First-principles data

Formula  Symmetry  System  Functional  Remark  Result  experiment
trithorium tetraphosphide  I$\bar{4}$3d, cubic  substitutional Se impurity at the P site, 1 in every 16 substituted  r²SCAN  -  calculated largest E$_{g}$ near the Fermi energy 0.530 eV; calculated E$_{gap}$ (HOMO-LUMO) 0.000 eV  undoped Th3P4 (I-43d): band gap 0.44 eV (experimental value quoted from Schoenes et al.)
AgCuS  Cmcm  neutral Ag vacancy, 24-atom cell, from the pure elements  optB86b-vdW  doubtful: it includes the strain energy of another functional's geometry  E$_{f}$ -0.06 eV  -
V$_{3}$RuTe$_{6}$  R$\bar{3}$, rhombohedral  -  GGA-PBEsol  not the ground state  average DOS within approximately ±0.4 eV of the Fermi level 0.878 states/eV per atom; spin polarisation near the Fermi level 58.62 %; elastic stiffness c11 55.96 GPa; elastic stiffness c12 69.90 GPa; elastic stiffness c13 55.51 GPa; elastic stiffness c33 106.0 GPa  -
Co$_{4}$Ni  Immm, orthorhombic  (001) surface, 6.1 Å thin film  HSE  doubtful: it includes the strain energy of another functional's geometry  surface energy γ 2.26 J m⁻²  -
Ir$_{8}$Pt  I4/mmm, tetragonal  (101) surface, 13.9 Å thin film  HSE03  -  calculated bandgap 0.00 eV  -
Ti$_{2}$IrSi$_{2}$  C2/m, monoclinic  (010) surface, 7.7 Å thin film  HSE  -  work function Φ 4.63 eV  -
LaTiPO  P4/nmm  Zr substituting for La, 1 in 8  PET-OMat-S (machine-learned potential)  -  ΔE$_{sub}$ 1.14 eV  -
MgHfAs$_{2}$  R$\bar{3}$m, rhombohedral  (10$\bar{1}$0) surface, 6.6 Å thin film  HSE  doubtful: it includes the strain energy of another functional's geometry  surface energy γ 1.23 J m⁻²  -
MoIr  Pmma, orthorhombic  -  r²SCAN  -  V/N 14.8 Å3/atom  -
Zr$_{2}$Co$_{12}$GaSi$_{6}$  P1, triclinic  pair arrangement: intermediate  GFN1-xTB (tight binding)  doubtful: it includes the strain energy of another functional's geometry  pair interaction energy (negative = attractive) 0.894 eV  -
Y3NbO7  C2221  -  GGA-PBEsol  -  total (electronic + ionic) dielectric constant 27.1  -
Sc$_{6}$Sn$_{2}$O  P$\bar{3}$m1, trigonal  (0001) surface, 5.1 Å thin film  MACE-MPA-0 (machine-learned potential)  -  surface energy γ 1.09 J m⁻²  -